Calculated properties

## InS, sheet
WC results
valence band maximum below the vacuum level: 6.43 eV

## LiBeAs (P4/nmm), under biaxial strain of +1.5% in the (110) plane
HSE06@PBE results
calculated Eg (direct): 1.947 eV

## β-NaFeO2-type ZnGeN2, under biaxial strain of -1.5% in the (001) plane
GGA-PBEsol results
remark: doubtful
strain along the (001) plane normal: 0.780 %

## GeC (P3m1), under biaxial strain of -4.5% in the (0001) plane
GGA-PBEsol results
low-frequency dielectric constant: 10.6

## LaGaO3 (Imma), biaxially strained by +1.5% in the (010) plane, cell otherwise fixed
GGA-PBEsol results
mean distance to the closest neighbouring atom: 2.075 angstrom
minimum first-shell coordination distance d_min of La: 2.394 angstrom
distance from La to its farthest first-shell neighbor: 2.508 angstrom

## Hg2SSe (P3m1), cell parameters taken from Cd2SSe
GGA-PBE results
min. optical phonon freq. at Γ (imag. as negative): 19.01 cm-1

## hexagonal perovskite CsMgCl3, biaxially strained by +1% in the (0001) plane, cell otherwise fixed
GGA-PBE results
mean distance to the closest neighbouring atom: 2.770 angstrom
minimum first-shell coordination distance d_min of Cs: 3.766 angstrom
distance from Cs to its farthest first-shell neighbor: 3.923 angstrom

## ScRu2 (P63/mmc)
r²SCAN results
atomic volume: 16.2 Å³ per atom

## InAl3As4 (P2/m), at 7.5 GPa
r²SCAN results
distance from As to its farthest first-shell neighbor: 2.746 angstrom
volume strain εV: -7.211 %

## PdCoSi4 (R-3m), under 16 GPa pressure
SevenNet-l3i5 (machine-learned potential) results
remark: doubtful: it relaxed to a cell whose proportions differ from the given one's by over 8%
atomic volume: 13.1 Å³ per atom

## α-Ga2O3 (R-3c)
PBE+D3(BJ) results
atomic volume: 10.0 Å³ per atom
experiment: Ga2O3 (C2/m): volume = 10.44 Å³/atom (273 K, diffraction)

## Mg2ZrTiO6 (P4/mmm)
SevenNet-0 (machine-learned potential) results
atomic volume: 12.8 Å³ per atom

## HfZr2Nb2N5 (R3m), under 8 GPa pressure
r2SCAN+SOC results
DOS within ~0.2 eV of EF: 0.330 states/eV per atom

## GeSi3O8 (C2), +1.6% [010] uniaxial strain
r²SCAN results
electron effective mass: 0.58 m₀

## LaInO3 (R-3c), +2% [0001] uniaxial strain
GGA-PBEsol results
E_strain: 2.488 meV atom⁻¹
axial stress under uniaxial loading (tensile positive): 2.881 GPa

## WP2 (C2/m), +2.4% [001] uniaxial strain
GGA-PBE results
DOS within ~0.2 eV of EF: 0.262 states/eV per atom
E_strain: 7.572 meV atom⁻¹
axial stress under uniaxial loading (tensile positive): 6.925 GPa

## Pb2TiSnO6 (P4/mmm)
GGA-PBE results
electron effective mass: 0.30 m₀

## YSc4InN6 (Cm)
PET-OMAD-S (machine-learned potential) results
atomic volume: 11.9 Å³ per atom

## In2AsSb (P3m1)
PET-OMat-S (machine-learned potential) results
atomic volume: 33.1 Å³ per atom

## GeSi2 (Cm), -1% uniaxial strain along [100]
GFN1-xTB (tight binding) results
calculated band gap: 0.27 eV

## GaIn2BP4 (Pm)
HSE06@PBE results
calculated Eg (direct): 0.816 eV

## alpha-ZnCl2
GGA-PBE results
Hill-averaged shear modulus GH: 5.04 GPa
isotropic Young's modulus in the Voigt–Reuss–Hill (VRH) scheme: 12.29 GPa
c11: 12.31 GPa
c12: 0.66 GPa
c13: 7.86 GPa

## InGaO3 (R32)
HSEsol results
calculated band gap: 3.29 eV
experiment: InGaO3 (β-Ga2O3 type, C2/m): band gap = 3.3 eV (approximate)

## InGaAsSb (Pmm2), under biaxial strain of -1.5% in the (001) plane
GGA-PBEsol results
remark: without LO-TO splitting
highest phonon wavenumber at q = 0 (without LO–TO splitting): 232 cm-1

## CaMg4Sc (P-6m2)
PET-OMat-S (machine-learned potential) results
remark: without LO-TO splitting
highest phonon wavenumber at q = 0 (without LO–TO splitting): 330 cm-1

## CuAgCl2 (P-4m2)
GGA-PBEsol results
unit-cell parameter a: 3.801 angstrom
cell length c: 5.976 angstrom
ρ: 4.661 g/cc
mean distance to the closest neighbouring atom: 2.358 angstrom
minimum first-shell coordination distance d_min of Cl: 2.294 angstrom
distance from Cl to its farthest first-shell neighbor: 2.552 angstrom

## HgFI (P-4m2)
PBE+D3(BJ) results
electron effective mass: 0.14 m₀

## BaBiO2Br (I4mm), -2% [110] uniaxial strain
HSE06@PBE results
remark: doubtful: the k-points may have missed a band edge, or a crossing of bands
calculated band gap: 3.05 eV

## α-NiS (P63/mmc), strained +1.2% in shear between [11-20] and [1-100]
CHGNet 0.3.0 (machine-learned potential) results
remark: without LO-TO splitting
highest phonon wavenumber at q = 0 (without LO–TO splitting): 145 cm-1
experiment: unstrained NiS (R3m): highest zone-centre phonon = 370 cm⁻¹ (Raman)

## LiEu2Si3 (C2/m)
PBE+U results
atomic volume: 22.6 Å³ per atom

## LaBiS3 (P3m1)
PET-OMat-S (machine-learned potential) results
atomic volume: 26.5 Å³ per atom

## Ga3P2Sb (I-4m2), biaxially strained by -4.5% in the (110) plane, cell otherwise fixed
HSE06@PBE results
calculated Eg (direct): 1.058 eV
experiment: Ga3P2Sb (alloy, F-43m): band gap = 1.65 eV (film)